We ran PBEsol on Cr4ZrMo3N8 (Cm) and found that its cell volume per atom is 9.1 Å^3/atom.

When InAlNSb (Cm) is calculated with PET-MAD-S 1.6 (machine-learned potential), the cell volume per atom is 20.1 Å^3/atom.

We ran PBEsol on HfRhGe (P-62m) (-3% biaxial strain in the (10-10) plane) and found that its cell volume per atom is 15.5 Å^3/atom.

When KTlI$_2$ (P$\bar{3}$m1, No. 164) is calculated with SevenNet-l3i5 (machine-learned potential), the cell volume per atom is 45.6 Å^3/atom.

We ran SevenNet-0 (machine-learned potential) on Hf2ZrO6 (Immm) and found that its cell volume per atom is 11.0 Å^3/atom.

When ordered GaP$_{0.5}$Sb$_{0.5}$ (P$\bar{4}$m2, No. 115) is calculated with PBEsol+D3(BJ), the cell volume per atom is 23.7 Å^3/atom.

When GeS$_2$ (Ibam, No. 72) ((001) biaxial strain, ε = +1.2%) is calculated with rVV10, the cell volume per atom is 26.5 Å^3/atom. Measurements on unstrained GeS2 (I-42d) find a volume of 22.88 Å³/atom (diffraction).

We ran SevenNet-l3i5 (machine-learned potential) on rutile-type ZrO$_2$ and found that its cell volume per atom is 13.3 Å^3/atom. Experimentally, ZrO2 (P21/c) has a volume of 11.70 Å³/atom (diffraction).

When hcp In is calculated with LDA, the cell volume per atom is 25.0 Å^3/atom. As measured, In (I4/mmm) has a volume of 26.14 Å³/atom (diffraction).

We ran PBE on MnV$_2$C$_2$ (Pbam, No. 55) and found that its cell volume per atom is 8.8 Å^3/atom.

We ran optB88-vdW on beta1-NiZn (uniaxial strain ε = -1% along [110]) and found that its cell volume per atom is 12.1 Å^3/atom. In experiments on unstrained NiZn (P4/mmm), the volume is 12.19 Å³/atom (diffraction).

We ran PET-OMat-S (machine-learned potential) on GeMoCSn (Pmm2, No. 25) and found that its cell volume per atom is 19.4 Å^3/atom.

We ran PET-MAD-S 1.6+D3(BJ) (machine-learned potential) on Sn5S7Se3 (P3m1) (P3m1 order with 10% unlike pairs) and found that its cell volume per atom is 23.8 Å^3/atom.

We ran r2SCAN on ordered Cd$_{0.875}$Hg$_{0.125}$Se (P3m1, No. 156) and found that its cell volume per atom is 29.0 Å^3/atom.

We ran PBEsol on GaNbO$_2$Se$_2$ (Cmmm, No. 65) and found that its cell volume per atom is 16.2 Å^3/atom.

We ran PET-OMAD-S (machine-learned potential) on Ti$_4$CN$_3$ (R$\bar{3}$m, No. 166) ((0001) biaxial strain, ε = -4.5%) and found that its cell volume per atom is 8.9 Å^3/atom.

We ran MACE-MPA-0 (machine-learned potential) on NiAs-type PtSb and found that its cell volume per atom is 21.5 Å^3/atom. Experimentally, it has a volume of 20.10 Å³/atom (diffraction).

We ran PBE on MoCrSb$_4$ (P2, No. 3) ((010) biaxial strain, ε = -3%) and found that its cell volume per atom is 22.8 Å^3/atom.

When ordered Ta$_{0.5}$Nb$_{0.5}$P (Pc, No. 7) ((001) biaxial strain, ε = -1.5%) is calculated with SevenNet-0 (machine-learned potential), the cell volume per atom is 15.9 Å^3/atom.

When LaSb5O12 (R-3m) (+2.4% biaxial strain in the (0001) plane) is calculated with PBEsol, the cell volume per atom is 14.6 Å^3/atom. Experimentally, unstrained LaSb5O12 (R-3m) has a volume of 13.96 Å³/atom (293 K, diffraction).

When NbO$_2$ (I4$_1$/amd, No. 141) (uniaxial strain ε = -0.5% along [110]) is calculated with PET-MAD-S 1.6 (machine-learned potential), the cell volume per atom is 11.9 Å^3/atom. In experiments on unstrained NbO2 (I41/a), the volume is 11.71 Å³/atom (diffraction).

When W$_3$CrO$_{12}$ (Pmm2, No. 25) is calculated with PBEsol, the cell volume per atom is 13.5 Å^3/atom.

When Al$_7$P$_4$As$_3$ (R3m, No. 160) (ordering with R3m symmetry, 43% of pairs unlike) is calculated with PBE, the cell volume per atom is 22.0 Å^3/atom.

When AsF$_5$ (I4/m, No. 87) is calculated with LDA, the cell volume per atom is 11.5 Å^3/atom. When AsF5 (P63/mmc) is measured, the volume is 15.42 Å³/atom (diffraction).

When InAgO (Cmme) (at 6 GPa) is calculated with PBEsol, the cell volume per atom is 16.3 Å^3/atom.

When ZrTaNbVC$_4$ (R3m, No. 160) ((0001) biaxial strain, ε = +1%) is calculated with PBEsol, the cell volume per atom is 11.0 Å^3/atom.

When Li$_2$TaNbO$_6$ (I4mm, No. 107) ((001) biaxial strain, ε = -0.75%) is calculated with PET-OMat-S+D3(BJ) (machine-learned potential), the cell volume per atom is 12.6 Å^3/atom.

We ran r2SCAN+D3(BJ) on rock-salt LiCl (Fm$\bar{3}$m, No. 225) ((001) biaxial strain, ε = +1%) and found that its cell volume per atom is 16.2 Å^3/atom. As measured, unstrained LiCl (Fm-3m) has a volume of 17.00 Å³/atom (diffraction).

We ran PBEsol on Ni$_3$GeSi (Cmcm, No. 63) and found that its cell volume per atom is 12.2 Å^3/atom.

We ran PBE+D3(BJ) on CuAl$_2$SiO$_6$ (P$\bar{3}$m1, No. 164) and found that its cell volume per atom is 10.2 Å^3/atom.

We ran PET-OMat-S (machine-learned potential) on ordered Mg$_{0.5}$Cd$_{0.5}$S (R3m, No. 160) ((0001) biaxial strain, ε = -2%) and found that its cell volume per atom is 24.0 Å^3/atom.

When IrSi (P2$_1$3, No. 198) is calculated with PET-OMat-S (machine-learned potential), the cell volume per atom is 13.6 Å^3/atom. Measurements on IrSi (Pnma) find a volume of 13.99 Å³/atom (diffraction).